Simulation summary

Ge$_2$Si [I4$_1$/amd] (+1% biaxial strain in the (110) plane) was studied in LDA, where its volume per atom equals 21.6 Å^3/atom. ZrHfSe$_2$Te$_2$ [P3m1] was studied in LDA, where its ΔE$_f$ equals -1.09 eV per atom. Within PET-OMAD-S+D3(BJ) (machine-learned potential), Zn$_2$HgTe$_3$ [Imm2] is found to have a G$_{VRH}$ of 18.15 GPa, a Hill Young's modulus E$_H$ of 48.69 GPa, a Hill-averaged Poisson ratio of 0.341, a longitudinal acoustic velocity (polycrystalline average) of 3.316 km s⁻¹, a transverse wave speed c$_T$ in a polycrystalline solid of 1.629 km s⁻¹ and a Debye temperature from elastic wave velocities of 177.5 K. PbTa$_2$O$_6$ (lead metatantalate) [P4/mmm] was studied in SOGGA, where its elastic constant C$_{33}$ equals 410.4 GPa, its elastic constant C$_{44}$ equals 57.26 GPa, its Hill-averaged Poisson ratio equals 0.312, its longitudinal acoustic velocity (polycrystalline average) equals 6.195 km s⁻¹, its transverse wave speed c$_T$ in a polycrystalline solid equals 3.236 km s⁻¹ and its Debye temperature from elastic wave velocities equals 449.6 K. Cu$_7$Ir [Fm$\bar{3}$m] was studied in PET-OMat-S (machine-learned potential), where its G$_{VRH}$ equals 55.79 GPa, its Hill Young's modulus E$_H$ equals 150.6 GPa, its elastic constant C$_{11}$ equals 201.9 GPa, its elastic constant C$_{12}$ equals 148.6 GPa, its elastic constant C$_{44}$ equals 91.10 GPa and its Hill-averaged Poisson ratio equals 0.349. Ti$_4$C$_2$SSe [P$\bar{6}$m2] was studied in r²SCAN+SOC, where its volume per atom equals 12.9 Å^3/atom. Cs$_2$PuCl$_6$ (dicesium plutonium hexachloride) [P$\bar{3}$m1] (+2.4% biaxial strain in the (11-20) plane) was studied in PBEsol, where its volume per atom equals 32.6 Å^3/atom. In experiments on unstrained Cs2PuCl6 (P-3m1), the volume is 32.26 Å³/atom (diffraction). GeC2N2S2 [P-1] was studied in rVV10, where its G$_{VRH}$ equals 5.73 GPa, its Hill Young's modulus E$_H$ equals 15.08 GPa and its Hill-averaged Poisson ratio equals 0.317.